DFT results

At the DFT (LDA) level, InGaMgO4 (R3m) shows an a-axis lattice constant of 3.308 Å and a lattice constant c of 25.01 Å.

At the DFT-PBEsol level, elemental antimony (C2/m) (at a (11-20) biaxial strain of +0.75%) shows an a-axis lattice constant of 7.527 Å, a cell parameter along the b axis of 4.314 Å and a lattice constant c of 4.474 Å.

According to DFT-PBE, WZ indium(III) phosphide has an a-axis lattice constant of 4.206 Å, a lattice constant c of 6.901 Å, a ρ_calc of 4.580 g/cc, an average distance from each atom to its closest neighbor of 2.578 Å and a mean interatomic distance between indium and its 4 nearest neighbouring atoms of 2.580 Å. In the lab, InP (F-43m) shows a density of 4.78 g/cm³ (single crystal, 298 K). In the lab, InP (P63mc) shows a = 4.142, c = 6.801 Å (nanostructure, X-ray diffraction).

At the DFT-PBEsol level, Sn3GeTe4 (R3m) shows an a-axis lattice constant of 8.778 Å, a lattice constant c of 10.85 Å, a ρ_calc of 6.459 g/cc, an average distance from each atom to its closest neighbor of 2.964 Å and a mean interatomic distance between tellurium and its 6 nearest neighbouring atoms of 3.118 Å.

At the DFT-PBE level, rhombohedral Ba2BiTaO6 shows an a-axis lattice constant of 6.154 Å and a lattice constant c of 14.87 Å.

At the DFT-PBEsol level, the point defect As(Ge) (site 4 of 4) in W5Ge4Si6 (P1) (1 in every 8 substituted) shows an a-axis lattice constant of 3.246 Å, a cell parameter along the b axis of 6.501 Å, a lattice constant c of 10.28 Å, a mean dopant–neighbour distance over the 10 closest atoms of 2.668 Å and a relative variation of the volume per atom of 0.217 %.

At the DFT-PBEsol level, C14 Laves phase TiFe2 shows an a-axis lattice constant of 4.657 Å and a lattice constant c of 7.648 Å. Experiment gives it a = 4.797 Å (C14 (MgZn2 type), 298 K).

According to PBE+D3(BJ), W2Mo2SeS7 (Cm) has an a-axis lattice constant of 24.99 Å, a cell parameter along the b axis of 3.166 Å and a lattice constant c of 5.481 Å.

At the DFT-PBEsol level, Nb4CN3 (P-3m1) shows an a-axis lattice constant of 2.984 Å and a lattice constant c of 10.94 Å.

At the DFT-PBE level, gamma-nickel(II) orthosilicate shows an a-axis lattice constant of 8.124 Å, a ρ_calc of 5.191 g/cc, an average distance from each atom to its closest neighbor of 1.790 Å and a mean interatomic distance between silicon and its 4 nearest neighbouring atoms of 1.673 Å. When it is measured, a = 8.045 Å (spinel) and the density is 5.35 g/cm³ (spinel, 298 K, X-ray).

According to PBE+D3(BJ), InGaS2 (R3m) has an a-axis lattice constant of 3.724 Å and a lattice constant c of 23.70 Å.

At the DFT-PBEsol level, the point defect La(Sc) (site 2 of 2) in Sc2AlGaO6 (R3) (1 in every 8 substituted) shows an a-axis lattice constant of 5.175 Å, a lattice constant c of 13.40 Å, a mean dopant–neighbour distance over the 6 closest atoms of 2.405 Å and a relative variation of the volume per atom of 1.545 %.